Computed values

Formula & Symmetry & Case & Method & Remark & Result & lab value \\
\hline
RhAsTe & P213 & on the lattice of RhAsSe & DFT-HSE06 & - & calculated direct gap Eg,dir 1.462 eV & - \\
intermetallic MgZr2Rh & P4mm, no. 99 & at p = 4.5 GPa & optB88-vdW & - & calculated VBM–CBM gap 0.0 eV & - \\
molybdenum carbide Mo4C3 & Cmmm, no. 65 & - & SCAN+rVV10 & - & DOS near EF (about ±0.2 eV) 0.393 states/eV per atom & - \\
platinum palladium silicide Pt4Pd3Si & I4/mmm, no. 139 & - & SevenNet-0 (machine-learned potential) & without LO-TO splitting & ω_max(Γ) 195 1/cm & - \\
Li2InAlSeS3 & P1 & -0.8% biaxial strain in the (001) plane & DFT-PBEsol & without LO-TO splitting & ω_max(Γ) 426 1/cm & - \\
InHOSe & P21/m & - & MACE-MPA-0+D3(BJ) (machine-learned potential) & - & atomic volume 17 Å³ per atom & - \\
KNa2As & Fm-3m & - & DFT (LDA) & - & lowest q = 0 optical phonon frequency ν_opt (minus sign if imaginary) 105.2 1/cm & - \\
SrHfO3 & C2/m & - & DFT-HSE06 & - & calculated direct gap Eg,dir 5.296 eV & SrHfO3 (Pnma): band gap 6.1 eV (film, spectroscopic ellipsometry) \\